DFT results

Q: What does DD-RSH-CAM give for Li2GeMoN4 (#82) (+2% biaxial (001) strain at constant perpendicular cell length)?
A: The calculated electronic band gap is 3.37 eV.

Q: What does GW (G0W0 from HSE06) give for Rb2Mg2PSb (#99)?
A: The calculated electronic band gap is 2.32 eV.

Q: What does rev-vdW-DF2 give for K2TaBiO6 (#225)?
A: The calculated electronic band gap is 0.46 eV.

Task: estimate the HSE06 result for InAl4P3As2 (#160) (at 1.5 GPa).
Answer: calculated electronic band gap 1.80 eV

Task: estimate the HLE17 result for BaSeBr (Immm) (-4.5% uniaxial strain along [010]).
Answer: calculated electronic band gap 1.86 eV

Q: What does PBEsol give for Cs2BaCaZnSe4 (Cm) (+3% biaxial strain in the (010) plane)?
A: The calculated electronic band gap is 1.59 eV.

Q: What does PBEsol give for NbSi5Mo2Ru4 (#139)?
A: The calculated electronic band gap is 0.00 eV.

Task: estimate the HSE06 result for MgZn2SeTe2 (P3m1) (+1.2% uniaxial strain along [0001]).
Answer: calculated electronic band gap 1.50 eV

Q: What does RS-DDH give for KLuSe2 (#164) (+1% isotropic strain within the (10-10) plane)?
A: The calculated electronic band gap is 3.32 eV.

Q: What does LDA give for Au4Cu3 (#139)?
A: The calculated electronic band gap is 0.00 eV.

Q: What does PBEsol give for MgHg2O3 (#25)?
A: The calculated electronic band gap is 0.00 eV.

When TeO2 (P41212) is measured, the optical gap is 3.69 eV (from a Tauc plot for an indirect gap, at room temperature, by diffuse reflectance, on a powder).
Task: estimate the HSE06 result for TeO2 (Fdd2) (+2% biaxial strain in the (001) plane).
Answer: calculated electronic band gap 4.18 eV